We ran DFT-HSE06 on NiPt$_2$Fe$_3$ in C2/m, #12 and found that its net moment is 1.91 μB per atom. When NbHfPt2S8 in C2/m is calculated with rVV10, the volume is 20.4 Å³ per atom. We ran PBEsol+DMFT on Ru$_2$SrBaO$_6$ in Imm2, #44 (+1.5% uniaxial deformation along [001]) and found that its largest lasting moment of a d shell in the paramagnet is 1.166 μB, its largest instantaneous moment of a d shell is 1.834 μB and its mass enhancement of the quasiparticles is 2.441. We ran HISS on Nb5In3 in Cmmm and found that its volume is 18.8 Å³ per atom. We ran DFT-PBEsol on AgHSe in Cc, #9 and found that its mean electron mass is 0.16 electron masses. When FeRh$_4$ in R-3m, #166 is calculated with PBEsol+SOC, the density of states within about 0.2 eV of the Fermi level is 1.282 states/eV per atom, the largest spin moment on one atom is 2.559 μB and the largest orbital moment on one atom, in size is 0.074 μB. When W$_5$Ti$_4$Ta in P4/mmm, #123 is calculated with SevenNet-0 (machine-learned potential), the shear modulus (Hill average) is 40.67 GPa, the Young's modulus (Hill average) is 114.8 GPa, the elastic constant C11 is 282.2 GPa, the elastic constant C12 is 176.9 GPa, the elastic constant C13 is 185.1 GPa and the elastic constant C33 is 270.7 GPa. We ran DFT-PBEsol on In$_2$B$_2$Al$_3$Sb$_7$ in R3m, #160 and found that its volume is 27.5 Å³ per atom. We ran DFT-r2SCAN on monoclinic FeNbO4 in P2/c (-2% biaxial strain in the (001) plane) and found that its mean electron mass is 3.48 electron masses. When Be$_4$RbAs$_3$ in P4/mmm, #123 is calculated with BEEF-vdW (remark: without LO-TO splitting), the top optical phonon is 545 cm⁻¹. We ran SOGGA on TaB in Cmcm and found that its volume is 11.1 Å³ per atom. Experiment gives it a volume of 11.21 Å³/atom (diffraction). We ran GW (G0W0@r²SCAN) on uzonite (As$_4$S$_5$) and found that its calculated smallest direct gap is 3.436 eV. We ran r²SCAN+rVV10 on Ir$_2$NiSe$_4$ in C2/m, #12 and found that its calculated band gap is 0.00 eV. When SiC in P3m1, #156 is calculated with DFT-r2SCAN, the lowest optical phonon at the zone centre (negative if imaginary) is 172.0 cm⁻¹, the mean electronic relative permittivity is 6.584, the long-wavelength refractive index (mean over directions) is 2.566 and the birefringence (extraordinary less ordinary index) is 0.036. Experimentally, SiC (6H, P63mc) has a refractive index of 2.7. Experimentally, SiC (F-43m) has an electronic permittivity of 6.52. Experimentally, SiC (moissanite, P63mc) has a size of the birefringence of 0.043 (synthetic). We ran DSH on MgZnBiSbN4 in Pc (remark: doubtful: the k-points may have missed a band edge, or a crossing of bands) and found that its calculated smallest direct gap is 2.361 eV. When NbTiSi$_4$ in C2/m, #12 (+3% (001) biaxial strain) is calculated with MGGAC, the calculated band gap is 0.00 eV. We ran DFT-PBEsol on TiCo2CuAlGa in No. 25 (Pmm2 chemical order, 50% hetero-pairs) and found that its density of states within about 0.4 eV of the Fermi level is 0.585 states/eV per atom. When Nb3Zr3VBi2 in P-62m is calculated with AM05 (remark: doubtful: it includes the strain energy of another functional's geometry), the energy of formation is -0.10 eV per atom. We ran EAM (force field) on Al$_2$Ni$_7$ in P-3m1, #164 and found that its bulk modulus is 116 GPa. We ran DFT (LDA) on SnHgPb$_2$S$_4$ in Pmm2, #25 (remark: doubtful: it includes the strain energy of another functional's geometry) and found that its energy of formation is -0.45 eV per atom. We ran DFT-PBEsol on BiIn$_2$Au$_2$ in P-3m1, #164 (fixed Au$_2$In$_2$Sb cell) (remark: doubtful: the k-mesh, or the interpolation on it, may be too coarse) and found that its density of states within about 0.2 eV of the Fermi level is 0.383 states/eV per atom. We ran DFT (LDA) on AlZnAgSc in F-43m, #216 and found that its energy of formation is -0.39 eV per atom. We ran WC on Ga$_4$Ni$_2$ScLu in Amm2, #38 (remark: doubtful: it includes the strain energy of another functional's geometry) and found that its energy of formation is -0.68 eV per atom. When MnK$_2$Cl$_4$Br$_2$ in I4/mmm, #139 (+2.4% strain along the [001] axis, no transverse cell relaxation) is calculated with WC, the largest spin moment on one atom is 2.941 μB. We ran DFT-PBEsol on Ag3Cu2NiSn2 in R3m and found that its density of states within about 0.2 eV of the Fermi level is 0.330 states/eV per atom. We ran DFT-r2SCAN on Ti$_2$NaO$_4$ in Imm2, #44 and found that its density is 3.617 g/cm³, its mean distance to the nearest neighbour is 1.947 Å, its lattice constant a is 3.387 Å, its lattice constant b is 4.066 Å, its lattice constant c is 12.18 Å and its shortest distance from Ti to another atom is 1.874 Å. When LiK$_5$SbAs in R3m, #160 is calculated with LAK (remark: doubtful: it includes the strain energy of another functional's geometry), the energy of formation is -0.48 eV per atom. When C$_8$H$_{10}$ in Pbca, #61 (ε$_{biax}$ = -4.5% in the (100) plane, all other strains zero) is calculated with PET-OMat-S+D3(BJ) (machine-learned potential), the lowest optical phonon at the zone centre (negative if imaginary) is -25.93 cm⁻¹. When CoU$_2$S$_5$ in C2/c, #15 (+1.5% (001) biaxial strain) is calculated with PET-OMat-S (machine-learned potential), the volume is 19.0 Å³ per atom. When Cu$_6$Ni in C2/m, #12 (-1.5% uniaxial deformation along [010]) is calculated with DFT-r2SCAN, the longest distance from Ni to its first shell of neighbours is 2.521 Å and the mean transverse strain is 0.514 %. We ran HSE12 on CrIBr$_2$ in C2, #5 ((100)-layered antiferromagnetic order) (remark: doubtful: it includes the strain energy of another functional's geometry) and found that its energy relative to the ferromagnetic start is 13.83 meV per Cr atom. We ran DFT-PBEsol on CaCu5-type Co$_5$Y and found that its volume is 13.1 Å³ per atom. Measurements on Co5Y (P6/mmm) find a volume of 14.02 Å³/atom (diffraction).